hcp titanium (0001) surface, 6.9 Å thick film; DFT-PBEsol; density of states within about 0.2 eV of the Fermi level: 2.068 states/eV per atom
Co₂NiSi₆ (11-20) surface (space group P-3m1), 7.5 Å thick film; DFT-PBEsol; work function: 5.06 eV
hexagonal antiperovskite LiBa₃N; DFT-PBEsol; volume: 38.8 Å³ per atom
willemite-II silicon nitride (space group I-43d); HSE06@PBE; calculated band gap: 5.56 eV [observed: Si3N4 (amorphous): band gap = 5.0 eV (stoichiometric)]
zinc blende beryllium selenide, neutral lithium interstitial defect (Liᵢ), supercell of 32 atoms; PBE0; calculated gap between filled and empty levels: 0.000 eV
In₃Al₂GaP₃As₃ (space group Cm); PBEsol+D3(BJ); formation energy: -0.23 eV per atom
CaMn₂PAs (11-20) surface (space group P3m1), 3.7 Å thick film; DFT-r2SCAN; calculated band gap: 0.00 eV
ordered Hf₀.₂₅Ti₀.₇₅N (space group Cmmm), bismuth at the titanium position (Bi_Ti) (site 1 of 2), sublattice concentration 1/12; PET-OMat-S (machine-learned potential); substitution energy: 8.03 eV
Ta2WRu (space group P4/mmm), (110) surface, 9.0 Å film; r2SCAN+SOC (remark: doubtful: it includes the strain energy of another functional's geometry); surface energy: 3.05 J/m²
RuNiGe₂ (010) surface (space group Pmc2₁), 6.2 Å thick film; DFT-PBEsol; mean distance to the nearest neighbour: 2.347 Å; distance between the film's outermost nuclei: 5.105 Å; shortest distance between two atoms: 2.323 Å
InGaNSb (space group R3m); DFT-PBEsol; density of states within about 0.2 eV of the Fermi level: 0.212 states/eV per atom
LaBa₂TaO₆ (space group C2/m); PW91 (remark: doubtful: it includes the strain energy of another functional's geometry); formation energy: -3.23 eV per atom
ordered InP₀.₂₅As₀.₅Sb₀.₂₅ (space group Cmmm); PET-OMat-S (machine-learned potential); formation energy: 0.00 eV per atom
ordered SnS₁.₂₅Te₀.₇₅ (space group Cm), aluminum at the tin position (Al_Sn) (site 4 of 4), 25% Al substitution; revTPSS; density of states within about 0.4 eV of the Fermi level: 0.277 states/eV per atom
1T-platinum ditelluride (10-10) surface, 7.0 Å thick film; DFT-PBE; work function: 4.93 eV [observed: PtTe2 (1T, P-3m1): work function = 4.65 eV (single crystal, (001) face, ultraviolet photoelectron spectroscopy)]
InGaMgO₄ (space group R3m), neutral vacancy on the gallium sublattice (V_Ga), supercell of 28 atoms; DFT-PBE; mean outward shift of the defect site's first shell of neighbours: 0.151 Å; largest shift of a host atom: 0.368 Å
ordered TiCl₁.₅Br₁.₅, lead at the titanium position (Pb_Ti) in a sheet, sublattice concentration 1/8; r2SCAN+rVV10; work function: 5.69 eV
iron indium sulfide (space group I4₁/amd), chromium at the iron position (Cr_Fe), sublattice concentration 1/4; PET-OMat-S (machine-learned potential); substitution energy: -0.23 eV
TaWSi4 (space group P-1); DFT (LDA); volume: 13.6 Å³ per atom
ScZnAlO4 (space group R3m), neutral O vacancy (next to 1 Al and 3 Sc), under -3% of biaxial strain in the (0001) plane (on the ordered crystal's own axes), 28-atom cell; DFT-PBEsol; mean outward shift of the defect site's first shell of neighbours: -0.010 Å; largest shift of a host atom: 0.051 Å
MnBi₂Te₄ (space group R-3m), free-standing 2D crystal, 2 layers thick; DFT (LDA); ionization potential: 4.77 eV
ordered LiCl₀.₅Br₀.₅ (11-20) surface (space group P3m1), 16.0 Å thick film; DFT-HSE06; calculated smallest direct gap: 6.483 eV
NbAs2 (space group C2/m), (100) surface, 4.1 Å film; DFT-PBE; calculated band gap: 0.00 eV [observed: bulk NbAs2 (C2/m): band gap = 0 eV (a metal, no gap)]
LaNi2P2 (space group I4/mmm), (100) surface, 7.9 Å film; DFT-r2SCAN; work function: 3.83 eV